Calculated properties

Q: What does r²SCAN+rVV10 give for Ge2O3(SO4) in #31?
A: The K_0 is 26 GPa.

Q: What does DFT-r2SCAN give for SrGa2Si2O8 in P21/c?
A: The K_0 is 77 GPa.

Task: estimate the DFT-r2SCAN result for LaRh2P2 in #139.
Answer: K_0 161 GPa

Q: What does DFT-r2SCAN give for Y3Cu4Ge2Si2 in Immm?
A: The K_0 is 111 GPa.

Task: estimate the r²SCAN+rVV10 result for W3MoTe2Se4S2 in #156.
Answer: K_0 52 GPa

Task: estimate the r²SCAN+rVV10 result for rhombohedral Bi2Se3 in R-3m.
Answer: K_0 34 GPa
In the lab, it shows a bulk modulus of 53 GPa (rhombohedral tetradymite, 300 K, high-pressure powder XRD).

Task: estimate the DFT-r2SCAN result for ordered Sr0.5Ca0.5Pt5 in #47.
Answer: K_0 180 GPa

Task: estimate the DFT-r2SCAN result for La2MgRh4Sb3 in #115.
Answer: K_0 119 GPa

Task: estimate the DFT-r2SCAN result for Y3Zr2TaN6 in #12.
Answer: K_0 227 GPa

Q: What does r²SCAN+rVV10 give for Sc3AsTe3 in P63/m?
A: The K_0 is 40 GPa.

Q: What does DFT-r2SCAN give for Y2CoPt in #26?
A: The K_0 is 83 GPa.

Task: estimate the DFT-r2SCAN result for Nd3InC in #221.
Answer: K_0 68 GPa

Q: What does DFT-r2SCAN give for ZnAu2F8 in P21/c?
A: The K_0 is 26 GPa.

Q: What does r²SCAN+rVV10 give for Rb2PtAs2 in #63?
A: The K_0 is 24 GPa.

Task: estimate the r²SCAN+rVV10 result for uranyl metaborate (UB2O6) in #15.
Answer: K_0 54 GPa

Q: What does DFT-r2SCAN give for WPt8 in #139?
A: The K_0 is 281 GPa.

Task: estimate the r²SCAN+rVV10 result for CsLaTe2 in #166.
Answer: K_0 28 GPa

Task: estimate the r²SCAN+rVV10 result for Sr2Au2Bi in #65.
Answer: K_0 50 GPa

Task: estimate the r²SCAN+rVV10 result for CsNaPuCl6 in #163.
Answer: K_0 12 GPa

Task: estimate the DFT-r2SCAN result for Ti8VBi2 in #12.
Answer: K_0 95 GPa

Task: estimate the r²SCAN+rVV10 result for MgGeS3 in P21/c.
Answer: K_0 19 GPa

Q: What does DFT-r2SCAN give for Eu(SeO3)Cl in #62?
A: The K_0 is 39 GPa.

Q: What does DFT-r2SCAN give for La2Zn5Al3 in #115?
A: The K_0 is 76 GPa.

Task: estimate the DFT-r2SCAN result for Mg3CuGa3 in C2/m.
Answer: K_0 64 GPa

Q: What does DFT-r2SCAN give for CuAlTeS in #24?
A: The K_0 is 67 GPa.

Q: What does DFT-r2SCAN give for Ni3InSnS2 in #166?
A: The K_0 is 87 GPa.

Task: estimate the DFT-r2SCAN result for Mg4GeSi in P4/mmm.
Answer: K_0 57 GPa

Q: What does DFT-r2SCAN give for Ti6SnN in #166?
A: The K_0 is 141 GPa.

Task: estimate the DFT-r2SCAN result for HfH2Se in #160.
Answer: K_0 114 GPa

Task: estimate the DFT-r2SCAN result for Ca2Rh3Bi in #166.
Answer: K_0 110 GPa

Q: What does r²SCAN+U give for Mg5Ni3O8 in #166?
A: The K_0 is 183 GPa.

Task: estimate the DFT-r2SCAN result for Ru4AlGe3 in #123.
Answer: K_0 231 GPa